Calculated properties

Within HSE06, Au2Tl2I3Br5 (P1) (+3% biaxial strain in the (001) plane) is found to have a computed smallest direct gap of 1.356 eV.
In experiments on K2ThCu2S4 (C2/m) at ambient pressure, the band gap is 2.17 eV (optical measurement). K2ThCu2S4 (C2/m, no. 12) (pressure: 6 GPa) was studied in N12, where its computed smallest direct gap equals 1.134 eV.
Within HSE06, ordered ZnS0.8Te0.2 (I-4m2, no. 119) is found to have a computed smallest direct gap of 2.139 eV and a harmonic average of the effective mass of holes over crystal directions of 0.467 m_0.
Experiment gives unstrained SiO2 (P42/mnm) an optical gap of 8.75 eV (single crystal, 290 K, optical absorption threshold). Within WC, orthorhombic tridymite (SiO2) (C2221) (+2% biaxial strain in the (100) plane, other dimensions held) is found to have a computed smallest direct gap of 6.135 eV.